First-principles data

Task: estimate the DFT (LDA) result for ordered Sc0.8In0.2N (Immm) (under uniaxial strain of +2.4% in the [001] direction).
Answer: harmonic mean of the directional hole effective masses 0.456 m0, strain energy per atom 6.711 meV/atom and uniaxial stress (+ tensile, − compressive) 8.253 GPa

Task: estimate the DFT-PBEsol result for ordered Ge1.5Si1.5N4 (C2) (remark: doubtful).
Answer: harmonic mean of the directional hole effective masses 1.354 m0

Q: What does PBE+U give for Pb2HfTiO6 (Pmm2) (+0.8% biaxial strain in the (001) plane) (remark: doubtful)?
A: The harmonic mean of the directional hole effective masses is 0.575 m0.

Task: estimate the DFT-PBE result for orthorhombic PbCsBr3 (under uniaxial strain of +1% in the [100] direction).
Answer: harmonic mean of the directional hole effective masses 1.592 m0
Experimentally, unstrained PbCsBr3 (Pnma) has a hole mass of 0.26 m_e (angle-resolved photoelectron spectroscopy).

Q: What does DFT-PBE give for NbAlCa2O6 (P4/mmm) (remark: doubtful)?
A: The harmonic mean of the directional hole effective masses is 1.216 m0.

Task: estimate the PBE+D3(BJ) result for Se (P3121) (under uniaxial strain of -2% in the [11-20] direction).
Answer: harmonic mean of the directional hole effective masses 0.231 m0, strain energy per atom 0.820 meV/atom and uniaxial stress (+ tensile, − compressive) -0.524 GPa
Experimentally, unstrained Se (trigonal, P3121) has a hole mass of 1.4 m_e (density-of-states).

Task: estimate the DFT-r2SCAN result for ZnK2C2O6 (R-3m) (remark: doubtful).
Answer: harmonic mean of the directional hole effective masses 1.728 m0

Task: estimate the WC result for ZrAlLuO5 (Amm2) (pressure: 6 GPa).
Answer: harmonic mean of the directional hole effective masses 1.775 m0